DFT results

Zr3Mn8Si [P3m1] by GGA-PBEsol -> magnetic moment per atom 0.04 μ_B/atom
Co15Al4 intermetallic [P4/mmm, #123] by LAK -> magnetic moment per atom 1.29 μ_B/atom
HfMoS4 (hafnium molybdenum sulfide), 2D slab by r²SCAN (remark: doubtful) -> magnetic moment per atom 0.31 μ_B/atom
Mn4Se3Te [Pmm2, #25] by GGA-PBE -> magnetic moment per atom 0.00 μ_B/atom
VOF [R-3m, #166] by GGA-PBE -> magnetic moment per atom 0.67 μ_B/atom
CoNiCu2 [P3m1], -2.4% biaxial strain in the (0001) plane, other dimensions held by DFT-LDA -> magnetic moment per atom 0.42 μ_B/atom
CuZn2Mn9O16 [C2] by r²SCAN -> magnetic moment per atom 0.14 μ_B/atom
Mn2SnO5 (manganese tin oxide) [Cmcm, #63] by r²SCAN -> magnetic moment per atom 0.00 μ_B/atom
Fe2Pt3 intermetallic [R-3m, #166], spins alternating (11-20) planes by GGA-PBEsol -> magnetic moment per atom 0.00 μ_B/atom
Ca2FeO3Cl, sheet by r²SCAN -> magnetic moment per atom 0.67 μ_B/atom
MnTe (manganese telluride) [P63/mmc, #194], at 4 GPa by HSEsol -> magnetic moment per atom 0.00 μ_B/atom
FeCoB2 [P21/m] by DFT-LDA -> magnetic moment per atom 0.24 μ_B/atom
Fe3Co2Ni intermetallic [P4/mmm, #123] by DFT-LDA -> magnetic moment per atom 1.95 μ_B/atom
MnFe2Pd4Pt5 intermetallic [Pmm2, #25], +2% uniaxial strain along [010] by GGA-PBEsol -> magnetic moment per atom 1.08 μ_B/atom
Mn3PbSO8 [Fdd2, #43] by r²SCAN -> magnetic moment per atom 0.00 μ_B/atom
PtNi3 [Cmmm] by revTPSS -> magnetic moment per atom 0.57 μ_B/atom; vs lab value: Ni0.75Pt0.25 (alloy): saturation moment per atom = 0.44 μB
InCrF4 [P-43m], on the lattice of InTiF4 by LDA+U -> magnetic moment per atom 0.50 μ_B/atom
MnLi2Sn intermetallic [Fm-3m, #225] by HSE -> magnetic moment per atom 1.23 μ_B/atom
Rh5CoNiB3 (rhodium cobalt nickel boride) [Cm, #8] by GGA-PBE -> magnetic moment per atom 0.22 μ_B/atom
LaBiFe2O6 (lanthanum bismuth iron oxide) [R32, #155], at 2.5 GPa by GGA-PBEsol -> magnetic moment per atom 0.58 μ_B/atom
La3TiAl2O9 (lanthanum titanium aluminum oxide) [Cmmm, #65] by WC -> magnetic moment per atom 0.06 μ_B/atom
CsCl-type CoFe, at 4.5 GPa by GGA-PBE -> magnetic moment per atom 2.28 μ_B/atom; vs lab value: CoFe (Pm-3m) at ambient pressure: saturation moment per atom = 2.5 μB (0 K)
SrVSi3O9 [P-6c2] by r²SCAN -> magnetic moment per atom 0.00 μ_B/atom
KFeTi3O8 [Cm] by PBE+U -> magnetic moment per atom 0.00 μ_B/atom
MnFePtNi5 [P4/mmm], -3% biaxial strain in the (100) plane by optB88-vdW -> magnetic moment per atom 1.19 μ_B/atom
NaCuMnF6 (sodium copper manganese fluoride) [P42nm, #102] by r²SCAN -> magnetic moment per atom 0.33 μ_B/atom
Fe3Co [Cmmm] by LDA (VWN) -> magnetic moment per atom 2.03 μ_B/atom; vs lab value: Fe0.75Co0.25 (alloy, Im-3m): saturation moment per atom = 2.45 μB (magnetization)
Mn3TeO6 [R-3, #148], -2.25% biaxial strain in the (11-20) plane by r²SCAN (remark: not the ground state) -> magnetic moment per atom 1.50 μ_B/atom
Sr4V6WO16 (strontium vanadium tungsten oxide) [I-43m, #217] by r²SCAN -> magnetic moment per atom 0.44 μ_B/atom
Ni2HfMnO6 (nickel hafnium manganese oxide) [R3, #146] by GGA-PBE (remark: not the ground state) -> magnetic moment per atom 0.41 μ_B/atom
MnAl intermetallic [Pm-3m, #221] by RPBE -> magnetic moment per atom 0.94 μ_B/atom
Ti2CrN3 (titanium chromium nitride) [P-3m1, #164], +1.5% uniaxial strain along [0001] by GGA-PBE -> magnetic moment per atom 0.38 μ_B/atom